When rhombohedral CHf5N4 (space group R-3m) is calculated with MACE-MPA-0 (machine-learned potential), the mean atomic volume is 11.8 Å^3/atom. When Tl2CO3 (space group C2/m) (+3% biaxial strain in the (010) plane) is calculated with r2SCAN, the mean atomic volume is 18.0 Å^3/atom. When orthorhombic Ag5S4Sb (space group Cmc21) is calculated with PBEsol, the mean atomic volume is 20.0 Å^3/atom. In the lab, Ag5S4Sb (Cmc21) shows a volume of 20.87 Å³/atom (diffraction). When orthorhombic ordered Sc0.4In0.2Al0.4N (space group Immm) (-3% strain applied along the [100] axis) is calculated with r2SCAN, the mean atomic volume is 10.4 Å^3/atom. We ran PBEsol on hexagonal Ag3Hf (space group P63/mmc) and found that its mean atomic volume is 17.9 Å^3/atom. We ran r2SCAN on tetragonal AgInS2 (space group P-4m2) and found that its mean atomic volume is 24.5 Å^3/atom. Experimentally, AgInS2 (R-3m) has a volume of 19.76 Å³/atom (diffraction). We ran PBE on Sc2AlN3 (space group Immm) and found that its mean atomic volume is 10.6 Å^3/atom. We ran LDA on trigonal Ga2NP (space group P3m1) and found that its mean atomic volume is 15.3 Å^3/atom. When NbVWS8 (space group Cm) (at 1 GPa) is calculated with LDA, the mean atomic volume is 24.1 Å^3/atom. We ran rigid-ion Morse (force field) on cubic O2Sn (space group Fd-3m) (P = 1.5 GPa) and found that its mean atomic volume is 28.4 Å^3/atom. Experiment gives O2Sn (P42/mnm) at ambient pressure a volume of 11.91 Å³/atom (diffraction). When monoclinic ordered Si0.5Ge2.5N4 (space group Cc) ((001)-plane biaxial strain: -2.4%) is calculated with r2SCAN, the mean atomic volume is 11.6 Å^3/atom. We ran r2SCAN+rVV10 on InGa3Se4 (space group P3m1) (+2.4% uniaxial strain along [11-20]) and found that its mean atomic volume is 25.9 Å^3/atom. When hexagonal Ge3Hf5 (space group P63/mcm) ((10-10)-plane biaxial strain: -1%) is calculated with r2SCAN, the mean atomic volume is 18.6 Å^3/atom. We ran PET-OMat-S (machine-learned potential) on RhCu3 (space group R-3m) and found that its mean atomic volume is 12.6 Å^3/atom. When tetragonal B2FeNi (space group I41md) is calculated with MACE-MPA-0 (machine-learned potential), the mean atomic volume is 7.8 Å^3/atom. When MoReS4 (space group P-6m2) is calculated with rev-vdW-DF2, the mean atomic volume is 17.7 Å^3/atom.